Simulation summary

Compound; Space group; Case; experiment; Method; Remark; Result
PdSb3Sc2; P-4m2; +1.5% biaxial strain in the (001) plane, other dimensions held; -; SCAN; -; average DOS within approximately ±0.2 eV of the Fermi level 0.635 states/eV per atom
AlHf3N; Cmcm; -; -; hybrid DFT (HSE06); -; average DOS within approximately ±0.2 eV of the Fermi level 0.362 states/eV per atom
Br6MgSbTl; P312; at 1 GPa; -; DFT (r2SCAN); -; atomic volume 33.1 Å^3/atom
Ga2In2PSb3; P3m1; -2.4% biaxial strain in the (0001) plane, other dimensions held; -; r2SCANh; doubtful; theoretical bandgap 0.15 eV
Ni2O4Rb2Zn; C2/c; -; -; PBE+U; -; E_form -1.32 eV/atom
AgCa8CuPd6; Fmm2; -1.5% biaxial strain in the (100) plane; -; DFT (PBEsol); -; atomic volume 22.7 Å^3/atom
ZnWO4; P2/c; at 10 GPa; ZnWO4 (P2/c) at ambient pressure: volume 11.07 Å³/atom (293 K, diffraction); MACE-MPA-0+D3(BJ) (machine-learned potential); -; atomic volume 10.7 Å^3/atom
wurtzite MgSe; P63mc; -0.75% uniaxial strain along [11-20]; -; WC; -; "directionally averaged hole effective mass (harmonic mean) 0.582 m_e; strain-induced change in total energy 0.178 meV/atom; uniaxial stress σ (positive in tension) -0.295 GPa"
GeHfRh; Pnma; -; -; DFT (r2SCAN); -; atomic volume 16.3 Å^3/atom
CoFeSc4; P4/mmm; -; -; DFT (PBEsol); -; "cell length a 3.084 Å; cell length c 11.46 Å; ρ_calc 4.488 g/cc; ⟨d_NN⟩ 2.641 Å"
Pb2Se3Sn2Te; Amm2; -; -; hybrid DFT (HSE06); -; theoretical minimum vertical band gap 0.937 eV
Al3BaCu6Eu2; C2/m; +2.4% biaxial strain in the (010) plane; -; DFT (PBEsol); -; total magnetic moment per atom 1.18 μ_B/atom
HfSc2Zn6Zr3; I4mm; -1% biaxial strain in the (001) plane; -; DFT (r2SCAN); -; theoretical bandgap 0.00 eV
C4Nb2Ti3; C2/m; -2.4% biaxial strain in the (010) plane; -; WC; -; average DOS within approximately ±0.2 eV of the Fermi level 0.351 states/eV per atom
scandium(III) nitride; P4_2/mnm; on the lattice of GaN; -; DFT (r2SCAN); -; directionally averaged hole effective mass (harmonic mean) 1.475 m_e
Ag7Ru; I4/mmm; -; -; DFT (LDA); doubtful: it includes the strain energy of another functional's geometry; E_form 0.29 eV/atom
CoV7; Pm-3; -; -; N12-SX; -; average DOS within approximately ±0.2 eV of the Fermi level 0.637 states/eV per atom
L21 AlCo2Ti; -; -; formation enthalpy -220 kJ/mol (powder, 298 K, high-temperature direct synthesis calorimetry); RPA@PBEsol; doubtful: it includes the strain energy of another functional's geometry; E_form -0.55 eV/atom
Tl6Zr; Fm-3m; -; -; MS2; doubtful; average DOS within approximately ±0.2 eV of the Fermi level 0.490 states/eV per atom
Mn6O; P-31m; -2.25% uniaxial strain along [11-20], other dimensions held; -; PBEsol+DMFT; -; "max. long-lived d moment (PM state) 0.552 Bohr magnetons; max. d-shell μ_inst 2.133 Bohr magnetons; quasiparticle mass enhancement 1.743"
Na2H4InO4Cl; P4/nmm; -; -; SCAN; doubtful: it includes the strain energy of another functional's geometry; E_form -1.48 eV/atom
S2Se4Sn3Te2W; Pm; on the lattice of Mo3WTe2S2Se4; -; rev-vdW-DF2; -; average DOS within approximately ±0.4 eV of the Fermi level 0.419 states/eV per atom
Br2Ca3ClP; P4/mmm; -; -; DFT (r2SCAN); -; E_form -2.17 eV/atom
Sc3CoPt2; P4/mmm; at 8 GPa; -; PBEsol+SOC; -; "average DOS within approximately ±0.2 eV of the Fermi level 0.621 states/eV per atom; highest atom-resolved orbital moment m_L in absolute value 0.030 Bohr magnetons"